DFT results

With PBE0+D3(BJ), we obtain for the (11-20) surface of wurtzite AgBr [P63mc] (17.4 Å film) a calculated smallest direct gap of 3.344 eV. As measured, bulk AgBr (phase not stated) has a smallest direct gap of 4.44 eV (4.2 K, exciton peak plus binding energy, optical absorption).
Calculations on a (010) slab of aluminum niobium oxide (AlNbO4) [Pbcn] (11.3 Å film) with r²SCAN yield a calculated smallest direct gap of 3.220 eV.
Calculations on the (11-20) surface of MgZnTe2 [P3m1] (8.8 Å film) with HSE06@PBE yield a calculated smallest direct gap of 3.020 eV.
With PBEsol+D3(BJ), we obtain for an alpha-MgH2(001) slab (18.0 Å film) a calculated smallest direct gap of 3.937 eV.
Calculations on a Ga2AsN(010) slab [Cm] (16.0 Å film) with HSE06@PBE yield a calculated smallest direct gap of 1.909 eV.
With GGA-PBEsol, we obtain for the (010) surface of SnSiO4 [Cmmm] (13.0 Å film) a calculated smallest direct gap of 1.410 eV.
Calculations on a two-dimensional (2D) nanosheet of ordered W0.5Mo0.5S2 [Cm] (1 layer) with HSE06@PBE yield a calculated smallest direct gap of 2.286 eV. Experimentally, bulk W0.5Mo0.5S2 (alloy, 2H, P63/mmc) has a smallest direct gap of 1.94 eV (80 K, reflectance spectroscopy).
With GGA-PBE, we obtain for an α-NaFeO2-type BiKS2(10-10) slab (7.2 Å film) (remark: doubtful: the gap is so narrow that the bands may be crossed or inverted) a calculated smallest direct gap of 0.139 eV. In experiments on bulk BiKS2 (alloy, Fm-3m), the band gap is 1.23 eV (diffuse reflectance).
With GLLB-SC, we obtain for a two-dimensional (2D) nanosheet of 2H-WTe2 (3 layers) a calculated smallest direct gap of 1.391 eV.
With HSE, we obtain for a (100) slab of scandium oxide (Sc2O3) [C2/m] (16.9 Å film) a calculated smallest direct gap of 5.529 eV. In experiments on bulk Sc2O3 (cubic, Ia-3), the band gap is 6.0 eV.
Calculations on a two-dimensional (2D) nanosheet of ordered Sn0.5Ge0.5BrI [P2/m] (3 layers) with HSE06@PBE yield a calculated smallest direct gap of 2.508 eV.
Calculations on the (10-10) surface of wurtzite AlN [P63mc] (5.4 Å film) with rVV10 yield a calculated smallest direct gap of 2.538 eV. When bulk AlN (2H, P63mc) is measured, the band gap is 6.2 eV (300 K).
Calculations on the (110) surface of chalcopyrite ZnSnP2 [I-42d] (7.9 Å film) with PBE+D3 yield a calculated smallest direct gap of 1.136 eV. Experimentally, ZnSnP2 (chalcopyrite, I-42d) has a band gap of 1.45 eV (300 K, direct, undoped).
Calculations on a two-dimensional (2D) nanosheet of Sb2SeTe2 [R3m] (2 layers) with r2SCAN+D4 yield a calculated smallest direct gap of 0.499 eV. Experiment gives bulk Sb2SeTe2 (alloy, R-3m) a band gap of 0.38 eV (4.2 K, infrared transmission).
With PBE0@PBE, we obtain for a two-dimensional (2D) nanosheet of lead tin iodide (Pb3SnI8) [P2/m] (1 layer) (remark: doubtful: the step to a band edge, which was taken from another method's bands, may not hold here) a calculated smallest direct gap of 3.763 eV.
Calculations on a two-dimensional (2D) nanosheet of MoW2S4Se2 [Cm] (1 layer) with PBE+D3(BJ) yield a calculated smallest direct gap of 1.734 eV.